Computed values

[DFT-r2SCAN] rhombohedral AgBiC2O6 in R-3, no. 148: volume = 13.1 Å³ per atom
[DFT-r2SCAN] CaMgPd in P-62m: volume = 22.3 Å³ per atom
[DFT-r2SCAN] tetragonal RhNiH2 in P4/nmm, no. 129: volume = 7.3 Å³ per atom
[DFT-PBEsol] orthorhombic Y2B3C5 in Amm2, no. 38: volume = 9.8 Å³ per atom
[DFT-r2SCAN] tetragonal Na2Ge2O5 (sodium digermanate) in P4/nmm, no. 129: volume = 12.1 Å³ per atom
[r2SCAN+rVV10] trigonal GaBr (gallium(I) bromide) in P-3m1, no. 164: volume = 28.8 Å³ per atom
[DFT-r2SCAN] orthorhombic TiAl (titanium aluminide) in Cmcm, no. 63: volume = 16.3 Å³ per atom
[DFT-PBEsol] rhombohedral ZrBaCl6 in R-3, no. 148: volume = 30.1 Å³ per atom
[DFT-r2SCAN] tetragonal Be2PdNi2 in I4/mmm, no. 139: volume = 10.0 Å³ per atom
[DFT-r2SCAN] monoclinic Fe3TlTe3 in P21/m, no. 11: volume = 23.3 Å³ per atom [experiment: Fe3TlTe3 (P63/m): volume = 22.84 Å³/atom (diffraction)]
[rev-vdW-DF2] HfNI in Pmmn: volume = 23.9 Å³ per atom
[DFT-r2SCAN] tetragonal Au2PdO4 in I41/a, no. 88: volume = 12.7 Å³ per atom
[DFT-r2SCAN] dolomite-type barium titanium borate in R-3, no. 148: volume = 12.0 Å³ per atom [experiment: volume = 11.92 Å³/atom (diffraction)]
[DFT-r2SCAN] GeP2 in Cmc21: volume = 23.6 Å³ per atom
[rev-vdW-DF2] cubic ScHgF3 in Pm-3m, no. 221: volume = 15.0 Å³ per atom
[optB86b-vdW] laitakarite (Bi4Se2S): volume = 29.7 Å³ per atom
[DFT-r2SCAN] tetragonal NbLi2KS4 in I-42m, no. 121: volume = 23.8 Å³ per atom
[DFT-r2SCAN] orthorhombic InS (indium monosulfide) in Pbca, no. 61: volume = 26.0 Å³ per atom [experiment: InS (Pnnm): volume = 23.29 Å³/atom (diffraction)]
[DFT-r2SCAN] tetragonal Al2Os in I4/mmm, no. 139: volume = 13.8 Å³ per atom
[r2SCAN+rVV10] orthorhombic MoO2Cl2·H2O in Pmn21, no. 31: volume = 15.0 Å³ per atom [experiment: volume = 15.51 Å³/atom (diffraction)]
[DFT-PBE] orthorhombic Bi2PbO4 in Cmc21, no. 36: volume = 20.8 Å³ per atom
[r2SCAN+rVV10] Ag3AuSe2 in I4132: volume = 20.5 Å³ per atom [experiment: volume = 20.52 Å³/atom (diffraction)]
[r2SCAN+rVV10] rhombohedral GaSrCl3 in R3c, no. 161: volume = 31.0 Å³ per atom
[DFT-r2SCAN] tetragonal TcLaSiH in P4/nmm, no. 129: volume = 17.3 Å³ per atom
[DFT-r2SCAN] rhombohedral Tl3SeO4H in R3m, no. 160: volume = 20.1 Å³ per atom
[r2SCAN+rVV10] tetragonal MnCd2MgTe4 in I-42m, no. 121: volume = 33.4 Å³ per atom
[r2SCAN+rVV10] tetragonal Cs2UO4 (cesium uranate) in I4/mmm, no. 139: volume = 20.2 Å³ per atom
[HSE06+D3] LaTeCl in P4/nmm: volume = 27.1 Å³ per atom
[vdW-DF-cx] Pd2Te in Cmcm: volume = 19.9 Å³ per atom
[DFT-r2SCAN] orthorhombic CuSm2RbS4 in Cmcm, no. 63: volume = 24.6 Å³ per atom [experiment: volume = 24.17 Å³/atom (diffraction)]
[DFT-r2SCAN] rhombohedral NaLaS2 (sodium lanthanum sulfide) in R-3m, no. 166: volume = 25.6 Å³ per atom
[r2SCAN+rVV10] monoclinic Zn(NH3)CN2 in Cc, no. 9: volume = 11.5 Å³ per atom